RPBE predicts that antiferroelectric orthorhombic lead hafnate (compare: mixture) has a band gap in RPBE of 2.95 eV. When it is measured, the band gap is 3.4 eV (perovskite, optical measurement). r²SCAN+U gives ZnMo$_{2}$O$_{4}$ (Pbcm) a volume of 12.3 Å³/atom. r²SCAN gives ZrTiN$_{2}$ (P6$_{3}$/mmc) a density of 6.38 g/cm³, a cohesive energy of 6.83 eV/atom and a states at Fermi level of 0.082 per eV per atom. r²SCAN+D4 gives BiSbO$_{2}$S (Pnma) a shear modulus of 21 GPa and a Young's modulus of 51 GPa. r²SCAN gives LiCuGa$_{2}$O$_{4}$ (P$\bar{3}$m1) a net moment of 0.00 μB/atom. r²SCAN predicts that BaCu$_{2}$GeSe$_{2}$S$_{2}$ (Ama2) (elements: metals) (remark: another defect is cheaper) has an energy of the cheapest swap of two unlike atoms of 2.22 eV. r²SCAN, from the Fermi surface gives WOs$_{5}$Al$_{7}$ (I4mm) a mean plasma frequency of 3.69 eV. r²SCAN+rVV10 gives a (001)-oriented surface of Hg$_{2}$TiTe$_{4}$ (I$\bar{4}$) a surface energy of 0.25 J/m2.